DFT results

Task: estimate the GGA-PBE result for a (11-20)-oriented trigonal Si2CGe surface in P3m1, trigonal (film thickness 3.4 Å).
Answer: ionization energy 4.75 eV

Q: What does GGA-PBEsol give for a 2D slab of tin(II) sulfate (SnSO4)?
A: The ionization energy is 8.05 eV.

Q: What does rev-vdW-DF2 give for the (11-20) surface of Al2PAs in R3m (11.8 Å film)?
A: The ionization energy is 5.70 eV.

Task: estimate the r2SCAN meta-GGA result for a 2D slab of 2H-molybdenum(IV) telluride in P63/mmc, hexagonal (1 layer thick).
Answer: ionization energy 4.99 eV
Experiment gives MoTe2 (P63/mmc) an ionisation energy of 4.9 eV ((0001) face, photoemission).

Q: What does HSE06 hybrid DFT give for a (11-20)-oriented trigonal Al3P2As surface in P3m1, trigonal (film thickness 5.9 Å)?
A: The ionization energy is 5.97 eV.

Q: What does GGA-PBE give for the (100) face of orthorhombic magnesium orthostannate (Mg2SnO4) in Pbam, orthorhombic (film thickness 5.2 Å)?
A: The ionization energy is 6.60 eV.

Task: estimate the DFT-LDA result for a sheet of GeSb2STe3 in R3m (1 layer) (remark: doubtful).
Answer: ionization energy 4.58 eV

Task: estimate the revTPSS result for a (001)-oriented orthorhombic ZnSn2O5 surface in Cmcm, orthorhombic (film thickness 10.3 Å).
Answer: ionization energy 6.60 eV

Q: What does HSE06@PBE give for a (10-10)-oriented hexagonal GaNbC2 surface in P63mc, hexagonal (film thickness 5.9 Å)?
A: The ionization energy is 3.60 eV.

Q: What does GGA-PBEsol give for the (11-20) surface of Li2TaNbO6 in R-3 (5.2 Å film) (remark: doubtful: the cells may differ in a second way, such as a distortion that only some of them made, so their differences needn't come from the stated change)?
A: The ionization energy is 6.55 eV.

Q: What does HSE06 hybrid DFT give for a sheet of 3R-WS2 in R3m (1 layer)?
A: The ionization energy is 6.06 eV.
As measured, WS2 (R3m) has an ionisation energy of 5.74 eV (film, 1 layer).

Q: What does HSEsol give for a (010)-oriented monoclinic ordered Sc0.75Al0.25N surface in C2/m, monoclinic (film thickness 6.2 Å)?
A: The ionization energy is 4.10 eV.

Q: What does HSE06 hybrid DFT give for a 2D slab of monoclinic ordered SnSe0.75S1.25 in Cm, monoclinic (2L) (remark: doubtful)?
A: The ionization energy is 6.82 eV.

Task: estimate the HSE06 hybrid DFT result for a 2D slab of monoclinic In6TeSe2S3 in Cm, monoclinic (1 layer thick) (remark: doubtful).
Answer: ionization energy 6.66 eV

Q: What does GGA-PBEsol give for the (100) surface of Ta2O5 in Cmmm (7.7 Å film)?
A: The ionization energy is 6.50 eV.

Task: estimate the DFT-LDA result for a (10-10)-oriented rhombohedral AgLiCl2 surface in R-3m, rhombohedral (film thickness 8.6 Å).
Answer: ionization energy 6.13 eV